r²SCAN gives La3Th4Pt3 (P63mc) a volume of 29.2 Å³ per atom.
r2SCAN+rVV10 predicts that ThPbF6 (I41/amd) has a volume of 16.8 Å³ per atom.
r²SCAN gives ZrO2 (zirconia) (P4/n) a volume of 10.9 Å³ per atom. Measurements on ZrO2 (P21/c) find a volume of 11.72 Å³/atom (diffraction).
r2SCAN+rVV10 predicts that CrCl3 (chromium(III) chloride) (R-3c) has a volume of 20.1 Å³ per atom. In the lab, CrCl3 (P3212) shows a volume of 22.60 Å³/atom (diffraction).
r2SCAN+rVV10 gives Zr2IBr3 (Pm) a volume of 27.6 Å³ per atom.
r²SCAN gives Al2PdMg (Cmcm) a volume of 17.1 Å³ per atom.
r²SCAN predicts that HfAg3KS4 (P-43m) has a volume of 27.3 Å³ per atom.
r²SCAN gives AlLaBaO4 (P4/mmm) a volume of 13.7 Å³ per atom.
GGA-PBE predicts that Heusler AlZrCu2 has a volume of 15.3 Å³ per atom.
r²SCAN gives BaSb3 (C2/m) a volume of 35.8 Å³ per atom.
r2SCAN+U gives FeSbO4 (iron antimonate) (P-421m) a volume of 11.1 Å³ per atom.
r2SCAN+rVV10 gives KBiPt2O6 (Cm) a volume of 17.0 Å³ per atom.